At the PET-OMAD-S (machine-learned potential) level, orthorhombic MgAl (space group Cmcm, #63) shows a ΔHf of 0.0 eV per atom.
At the r2SCAN level, rhombohedral Hf2V3Pt (space group R-3m, #166) (uniaxially strained by -0.75% along [0001]) shows an a of 5.094 Å, a unit-cell parameter c of 13.00 Å, a density ρ of 12.03 g/cc, an average nearest-neighbour interatomic distance of 2.706 Å, a minimum first-shell distance around Hf of 2.990 Å and a longest center-to-vertex distance in the Hf coordination polyhedron of 3.254 Å.
At the HSE06 level, monoclinic ordered GeS0.5Te0.5 (space group Cm, #8) shows a calculated direct gap Eg,dir of 0.800 eV.
According to SevenNet-0 (machine-learned potential), tetragonal Ca6MgCd3In2 (space group I4mm, #107) has a mean atomic volume of 29 Å^3/atom.
According to PBEsol+DMFT, orthorhombic MgScTiCSn (space group Pmmm, #47) (uniaxially strained by +0.75% along [010]) has a largest screened d-shell local moment in the paramagnetic phase of 0.343 Bohr magnetons, a maximum instantaneous local moment of a d shell of 1.628 Bohr magnetons and a ratio of the quasiparticle effective mass to the band mass of 1.302.
At the PBEsol+DMFT level, CrB-type YCo (space group Cmcm, #63) shows a largest screened d-shell local moment in the paramagnetic phase of 0.467 Bohr magnetons, a maximum instantaneous local moment of a d shell of 1.474 Bohr magnetons and a ratio of the quasiparticle effective mass to the band mass of 1.803.
According to vdW-DF2, tetragonal GaAl2BN4 (space group I-42m, #121) has a frequency of the lowest Γ-point optical mode (negative values denote imaginary frequencies) of 262.8 cm-1.
According to r2SCAN, cubic TiIrGe (space group F-43m, #216) has an a of 5.926 Å, a density ρ of 9.981 g/cc, an average nearest-neighbour interatomic distance of 2.566 Å and a mean separation ⟨d⟩ between iridium and its 8 closest neighbors of 2.566 Å.
According to HSE06, tetragonal Cu4As (space group I4/m, #87) (uniaxially strained by -1.2% along [110]) has a mean atomic volume of 13 Å^3/atom.
According to PET-MAD-S 1.6 (machine-learned potential), cubic MgTiAuPd (space group F-43m, #216) (remark: without LO-TO splitting) has a highest Γ-point phonon frequency of 270 cm-1.
At the PBEsol level, monoclinic MgPb2SnSe4 (space group C2/m, #12) (under 3 GPa) shows a frequency of the lowest Γ-point optical mode (negative values denote imaginary frequencies) of 51.94 cm-1.
According to HSE06+BSE, γ-magnesium orthogermanate (uniaxially strained by +1.2% along [001]) has a refractive index at λ = 589 nm from the Bethe–Salpeter equation of 1.847. In the lab, unstrained Mg2GeO4 (spinel, Fd-3m) shows a refractive index of 1.768 (at 589 nm).
At the r2SCAN level, β-hafnium nitride chloride (remark: without LO-TO splitting) shows a highest Γ-point phonon frequency of 627 cm-1. As measured, HfNCl (R-3m) has a highest zone-centre phonon of 633 cm⁻¹ (Raman spectroscopy).
At the LDA level, tetragonal Sr2OPo (space group P4/nmm, #129) (remark: without LO-TO splitting) shows a highest Γ-point phonon frequency of 411 cm-1.
At the SG4 level, rhombohedral Ca2RhZn3 (space group R-3m, #166) shows a mean atomic volume of 18 Å^3/atom.
According to SOGGA11, Ge2SiC (space group P-4m2) (at 3 GPa) has a N(E) within ~0.2 eV of EF of 0.097 states/eV per atom.